Simulation summary

Within HSE, CdTiO3 (cadmium titanium oxide) (Pmc21) is found to have a theoretical band gap of 3.8 eV. In experiments on CdTiO3 (Pnma), the band gap is 2.8 eV (powder, diffuse reflectance). Within r²SCAN, Ru3Ni2Si5 (R-3m) is found to have a density of 7.751 g/cm³, a mean distance to the nearest neighbour of 2.480 Å, a lattice constant a of 4.073 Å, a lattice constant c of 25.10 Å and a mean distance from the Ni site to its 8 nearest neighbours of 2.494 Å. Zn3Se2Te (P31m) was studied in PET-OMAD-S (machine-learned potential), where its volume equals 24 Å³/atom. Within r²SCAN, La4SnSbTe2 (P2/m) (on the lattice of La4SnAsTe2) is found to have a density of states within about 0.2 eV of the Fermi level of 0.314 states/eV per atom, a shear modulus (Hill average) of 32.54 GPa, a Young's modulus (Hill average) of 83.34 GPa, a Poisson's ratio (Hill average) of 0.281, a longitudinal speed of sound in a polycrystal of 4.062 km/s and a transverse speed of sound in a polycrystal of 2.243 km/s.